First-principles data

formula, symmetry, case, method, remark, result, experiment
In2PSb, P-4m2, -, LDA, -, elastic constant C44 33.65 GPa; polycrystalline Poisson's ratio ν (Hill average) 0.297; empirically predicted hardness H_V 4.008 GPa; v_L (polycrystal) 4.102 km s⁻¹; v_t (polycrystal) 2.206 km s⁻¹; Debye temperature from elastic constants 238.4 K, -
K2NiF4-type Sr2MnO4, -, -, r²SCAN, -, magnetization M 0.00 μB/atom, -
hexagonal Pt2 Si3, "P63/mmc, hexagonal", under biaxial strain of +0.8% in the (0001) plane, PBEsol, -, calculated energy gap 0.00 eV, -
tetragonal hafnium titanate, "P4/nbm, tetragonal", under biaxial strain of -1.6% in the (001) plane, PBEsol, -, perpendicular strain ε_⊥ along the (001) normal 0.914 %, -
tetragonal niobium mononitride, "I41md, tetragonal", -, r²SCAN, -, cell volume per atom 10.9 Å3/atom, NbN (Fm-3m): volume = 10.47 Å³/atom (diffraction)
hexagonal C1 F1 K1 O3 Sr1, "P-6m2, hexagonal", under biaxial strain of -1% in the (0001) plane, GLLB-SC, -, electron effective mass 0.65 mₑ, -
orthorhombic B4 Ge1 Zn1, "Pmmm, orthorhombic", keeping the ZnB4Sn lattice, LDA, -, calculated energy gap 0.00 eV, -
tetragonal Be1 Ca1 O2, "I-42d, tetragonal", -, MACE-MPA-0 (machine-learned potential), without LO-TO splitting, maximum zone-center phonon frequency (no LO-TO splitting) 680 cm^-1, -
trigonal Ga1 In1 S1 Se1, "P3m1, trigonal", under biaxial strain of +1.5% in the (0001) plane, HSE06@PBE, -, calculated energy gap 1.07 eV, -
monoclinic Al1 Fe3 Ge1 Mo3, "Pm, monoclinic", under biaxial strain of +2.4% in the (010) plane, PBEsol, -, electronic DOS in a window of about ±0.2 eV centered on the Fermi energy 0.756 states/eV per atom; spin polarization near the Fermi level -6.07 %; maximum local spin moment 2.255 Bohr magnetons, -
orthorhombic Ge2 Ni1 Pd1, "Pmn21, orthorhombic", [100] axis strained uniaxially by -0.5%, PBE, -, calculated energy gap 0.00 eV, -
Ge2 S2 Se1 Te1, -, "isolated sheet, biaxially strained in plane by -0.8%", revPBE, -, electronic DOS in a window of about ±0.2 eV centered on the Fermi energy 0.308 states/eV per atom, -
orthorhombic In2 P1 Te1, "Ama2, orthorhombic", -, WC, -, calculated energy gap 0.00 eV, -
Sb, Pm-3m, -, PBEsol, -, bulk modulus B 65 GPa, "Sb (R-3m): bulk modulus = 38.3 GPa (298 K, isothermal)"
GaAl2Sb3, P3m1, -, PET-MAD-S 1.6 (machine-learned potential), -, bulk modulus B 51 GPa, -
CdPbSn, Fmmm, -, PBEsol, -, electronic DOS in a window of about ±0.2 eV centered on the Fermi energy 0.417 states/eV per atom, -
cubic perovskite strontium zirconium oxide, -, under 1.5 GPa, GW (G₀W₀@PBE), -, calculated E_g^dir 5.275 eV, -
monoclinic Ge4 Si3 Sn1, "Cm, monoclinic", under biaxial strain of +1.6% in the (001) plane, PBE, -, cell length a 13.56 angstrom; b 8.220 angstrom; cell parameter along the c axis 9.711 angstrom; ρ_calc 4.222 g cm⁻³; average nearest-neighbor distance 2.466 angstrom; minimum first-shell coordination distance d_min of Si 2.423 angstrom, -
orthorhombic Ba1 Hf1 O6 Sn1 Sr1, "Pmmm, orthorhombic", [010] axis strained uniaxially by -0.8%, r²SCAN+SOC, -, E_strained − E_unstrained 0.719 meV per atom; uniaxial stress (tension positive) -2.062 GPa, -
hexagonal Laves phase ZrOs2, -, under 4.5 GPa, PBE, -, cell volume per atom 16.7 Å3/atom, ZrOs2 (P63/mmc) at ambient pressure: volume = 16.57 Å³/atom (diffraction)
Br4 Hg1 Zn1, -, "isolated sheet, biaxially strained in plane by +2.4%", LDA, -, m_h* (harmonic average over directions) 0.850 mₑ, -
orthorhombic Ga2 In1 P2 Sb1, "Imm2, orthorhombic", -, PBE, -, cell volume per atom 25.6 Å3/atom, -
TaNb2VO10, Pm, -, PET-MAD-S 1.6 (machine-learned potential), without LO-TO splitting, maximum zone-center phonon frequency (no LO-TO splitting) 968 cm^-1, -
NbMoN2, P-3m1, -, PBEsol, -, cell length a 2.867 angstrom; cell parameter along the c axis 5.721 angstrom; ρ_calc 8.844 g cm⁻³; average nearest-neighbor distance 2.178 angstrom, -